Simulation summary

SG4 run on WPt3 [I4/mmm], at 5 GPa finished: atomic volume = 14.7 Å3/atom
HSE06 run on PdPt5Ag2 [Immm], +1.6% uniaxial strain along [001] finished: minimum optical phonon frequency ω_min at the Γ point (imaginary modes negative) = 72.84 cm^-1
PBEsol run on WCu3 [P63/mmc] finished: ΔE_f = 0.41 eV per atom
HSEsol run on rhombohedral InAl₄N₂As₃ [R3m] finished: DOS within ~0.2 eV of E_F = 0.038 states/eV per atom
PET-OMAD-S+D3(BJ) (machine-learned potential) run on cubic BaSrCaWO₆ [F4̄3m] finished: atomic volume = 14.0 Å3/atom
PBEsol run on trigonal BaPbWO₆ [P312], pressurized to 4 GPa finished: atomic volume = 15.4 Å3/atom
PBEsol run on B2 ScZn finished: cell parameter a = 3.304 Å, ρ = 5.081 g cm⁻³, mean nearest-neighbour (NN) spacing = 2.861 Å [experimental value: a = 3.35 Å (diffraction)]
HSE06 run on tetragonal Au₅Cu [P4/mmm] (remark: doubtful: it includes the strain energy of another functional's geometry) finished: ΔE_f = -0.03 eV per atom
r2SCAN+D3(BJ) run on Sn3SSe5 [P3m1], at 2 GPa finished: calculated minimum direct band gap = 1.177 eV [experimental value: Sn3SSe5 (alloy, P-3m1) at ambient pressure: optical gap 1.41 eV (300 K, piezoreflectance)]
r2SCAN+D3(BJ) run on Te2Se [R3m], -3% biaxial strain in the (0001) plane finished: out-of-plane strain normal to (0001) = 2.268 %
PBEsol run on cubic tin monotelluride, uniaxial [110] strain of +1% finished: ρ = 6.608 g cm⁻³, mean nearest-neighbour (NN) spacing = 3.135 Å, minimum first-shell coordination distance d_min of Sn = 3.135 Å, longest Sn–neighbour distance in the first coordination sphere = 3.142 Å, ⟨ε_⊥⟩ = -0.302 % [experimental value: unstrained SnTe (β, cubic, Fm-3m): density 6.445 g/cm³]
PBEsol run on MoPt [Pmma], +1.2% shear strain between [010] and [001] finished: DOS within ~0.2 eV of E_F = 0.736 states/eV per atom, Fermi-surface average of v_F = 3.721 10⁵ m/s, E(ε) − E(0) = 0.950 meV/atom, shearing stress (τ) = 1.694 GPa
PBEsol run on orthorhombic NbHfB₂ [Amm2] finished: λ = 0.300, average distance an electron travels between collisions at room temperature = 9.668 nm
HSE06 run on rhombohedral LaZnAsN [R3m] finished: atomic volume = 21.1 Å3/atom
SevenNet-l3i5+D3(BJ) (machine-learned potential) run on monoclinic NbOFBr₂ [C2] finished: ΔE_f = -1.94 eV per atom
BEEF-vdW run on cubic Hf₃SnH [Pm3̄m] finished: atomic volume = 17.6 Å3/atom